Simulation summary

r2SCAN meta-GGA gives beta-tricopper antimonide a spin polarization P of the electric current (P < 0 for minority spin) of 0.00 %, a smallest unscreened plasma frequency for any polarisation direction of 4.79 eV, a largest plasma energy ħω_p along any direction of 4.79 eV, a bulk resistivity times mean free path, ρ$_{0λ}$ of 16.7 10⁻¹⁶ Ω m², a ρλ along the best axis of 16.7 10⁻¹⁶ Ω m² and a highest ρλ among the transport axes of 16.7 10⁻¹⁶ Ω m².
r2SCAN meta-GGA predicts that the Ga$_{2}$Pd$_{2}$Sr (1 0 0) surface in No. 129 has a surface energy of 1.0 J m⁻².
r2SCAN meta-GGA predicts that the (112) surface of Ba5Ga2Bi in I4/mcm has a surface energy of 0.4 J m⁻².
r2SCAN meta-GGA gives pyrochlore lutetium pyrogermanate in No. 227 a V/N of 11 Å³ per atom. Experimentally, Lu2Ge2O7 (P41212) has a volume of 12.57 Å³/atom (diffraction).
r2SCAN meta-GGA predicts that GaNiTa$_{4}$ in No. 124 has an E$_{form}$ of -0.3 eV per atom.
r2SCAN meta-GGA predicts that the Sn$_{3}$Ti$_{2}$O$_{10}$ (1 0 0) surface in No. 35 has a surface energy of 1.1 J m⁻².
strained cells' stresses (r2SCAN) predicts that BeGeP2 in I-42d (temperature: 300, bands: hse06, carriers: holes, doping: 19) has a longitudinal elastic modulus (AMSET input) of 186 GPa.
r2SCAN, from the Fermi surface gives Ti3P-type Ta$_{3}$Si a mean plasma frequency of 1.63 eV.
r2SCAN+rVV10 predicts that AlGaP$_{2}$ in No. 115 has a V/N of 20 Å³ per atom.
r2SCAN+rVV10 gives the HgCs$_{2}$Te (2 1 0) surface in No. 225 (remark: perhaps lowered by a distortion) a surface energy of 0.3 J m⁻².
r2SCAN+rVV10 gives wurtzite-stannite SnHgAg$_{2}$S$_{4}$ a mass density of 5.67 g/cc, an energy above the lowest-energy combination of other phases of 17 meV/atom and a cohesive energy per atom of 3.15 eV per atom. When SnHgAg2S4 (orthorhombic) is measured, the density is 5.774 g/cm³ (calculated from lattice parameters, X-ray).
r2SCAN meta-GGA gives the Rh$_{6}$Sr$_{5}$O$_{18}$ (1 1 0) surface in No. 204 (remark: perhaps lowered by a distortion) a surface energy of 1.0 J m⁻².
r2SCAN+U predicts that Cu$_{2}$Sr$_{4}$O$_{7}$ in No. 12 has a mass density of 4.63 g/cc and an energy above the lowest-energy combination of other phases of 139 meV/atom.
r2SCAN meta-GGA gives Ba$_{5}$Si$_{8}$O$_{21}$ in No. 9 an E$_{form}$ of -3.2 eV per atom.
r2SCAN meta-GGA gives Mn3PdS6 in C2/m (temperature: 300) a four-phonon contribution to the total scattering rate of heat-carrying phonons at room temperature (BTE, r2SCAN) of 14.4 % and a phonon MFP at 50% of cumulative κ$_{L}$ at room temperature from the Boltzmann transport equation with r2SCAN of 9.6 nm.
HSE06 hybrid DFT gives AlIn$_{2}$P$_{3}$ in No. 119 a phonon thermal conductivity in the direction of highest conductivity at room temperature from HSE06 Boltzmann transport calculations of 40.48 W/(m K).